formula & symmetry & case & functional & remark & highest zone-center phonon frequency [cm-1] & measured \\
\hline
TiAg$_2$Al & Fm$\bar{3}$m & - & HSE06 & without LO-TO splitting & 231 & - \\
Cl & Fmmm & at 2 GPa & SevenNet-0+D3(BJ) (machine-learned potential) & doubtful: it relaxed to a cell whose proportions differ from the given one's by over 8%; without LO-TO splitting & 471 & Cl (Cmce) at ambient pressure: highest zone-centre phonon 540 cm⁻¹ (15 K, Raman spectroscopy) \\
ordered Cd$_{0.25}$Zn$_{0.75}$Se & P$\bar{4}$m2 & (110) plane strained biaxially by -0.75% & PBEsol & without LO-TO splitting & 230 & - \\
LiTaO$_3$ & C2/m & - & r2SCAN & without LO-TO splitting & 903 & - \\
B$_5$N$_2$P$_2$As & Imm2 & - & MACE-MPA-0 (machine-learned potential) & doubtful: it relaxed to a cell whose proportions differ from the given one's by over 8%; without LO-TO splitting & 865 & - \\
V2GaN & R-3m & - & PET-OMat-S (machine-learned potential) & without LO-TO splitting & 616 & - \\
Cu$_3$TaS$_2$Te$_2$ & Cmm2 & - & PBEsol & without LO-TO splitting & 403 & - \\
Ba$_2$LuZrO$_6$ & C2/m & - & PBEsol & without LO-TO splitting & 715 & - \\
α-Li$_2$O & - & +3% [001] uniaxial strain & HSE06 & without LO-TO splitting & 543 & unstrained Li2O (antifluorite, Fm-3m): highest zone-centre phonon 520 cm⁻¹ (powder, Raman spectroscopy) \\
Al$_2$NP & P3m1 & (11$\bar{2}$0) plane strained biaxially by -0.8% & PET-OMat-S (machine-learned potential) & without LO-TO splitting & 639 & - \\
HfVF$_6$ & Fm$\bar{3}$m & - & PBEsol & without LO-TO splitting & 624 & - \\
ordered GaTe$_{0.125}$Se$_{0.875}$ & P3m1 & +0.75% [11$\bar{2}$0] uniaxial strain & rVV10 & without LO-TO splitting & 283 & - \\
VRuCoSi$_3$ & R3m & (0001) plane strained biaxially by -2% & r2SCAN & without LO-TO splitting & 392 & - \\
ScZr2MgN & P4/mmm & - & PET-OMat-S (machine-learned potential) & without LO-TO splitting & 508 & - \\
LaZnSi & Pmmm & - & PBEsol & without LO-TO splitting & 407 & - \\
Sr$_2$TeCl$_2$ & P$\bar{3}$m1 & - & PBEsol & without LO-TO splitting & 180 & - \\
BaAlZn$_2$Ga$_2$ & P$\bar{3}$m1 & - & PET-OMat-S (machine-learned potential) & without LO-TO splitting & 181 & - \\
Pb$_2$SnSe$_2$Te & P$\bar{3}$m1 & (10$\bar{1}$0) plane strained biaxially by +3% & PBEsol & without LO-TO splitting & 136 & - \\
SrPd2SiAs & I4mm & on the lattice of SrPd2SiP & HSE06 & without LO-TO splitting & 359 & - \\
Ag$_2$Al & I4/mmm & - & vdW-DF3-opt2 & without LO-TO splitting & 203 & - \\
MgGeN2 & R3m & - & r2SCAN & without LO-TO splitting & 841 & - \\
Ca$_2$MgNBi & P4/mmm & - & WC & without LO-TO splitting & 410 & - \\
Pb2SnCl6 & R-3m & - & LDA & without LO-TO splitting & 207 & - \\
3R-WS$_2$ & - & -2.4% [1$\bar{1}$00] uniaxial strain & PET-OMAD-S+D3(BJ) (machine-learned potential) & without LO-TO splitting & 437 & unstrained WS2 (P63/mmc): highest zone-centre phonon 438.3 cm⁻¹ (powder, 300 K, infrared reflectance) \\
CdCo2P2 & I4/mmm & -0.75% biaxial strain in the (100) plane & HSE06 & without LO-TO splitting & 531 & - \\
LiYAuIn & F$\bar{4}$3m & - & LDA & without LO-TO splitting & 323 & - \\
CsSbBr$_6$ & R$\bar{3}$ & at the lattice parameters of CsSbCl$_6$ & PBEsol & without LO-TO splitting & 223 & - \\
Ga$_6$Se$_5$S & P3m1 & +1.6% [1$\bar{1}$00] uniaxial strain & HSE06+D3(BJ) & without LO-TO splitting & 336 & - \\
Cd4MgS4Te & I-4m2 & - & r2SCAN & without LO-TO splitting & 338 & - \\
high-temperature hexagonal BaAl$_2$O$_4$ & - & +1.5% [1$\bar{1}$00] uniaxial strain & B3LYP+SOC & without LO-TO splitting & 959 & - \\
CaZrO3 & Pm-3m & on the lattice of CaGeO3 & r2SCAN & without LO-TO splitting & 1061 & - \\
GaN & P4$_2$/mnm & at p = 12 GPa & PBEsol & without LO-TO splitting & 785 & GaN (F-43m) at ambient pressure: highest zone-centre phonon 552 cm⁻¹ \\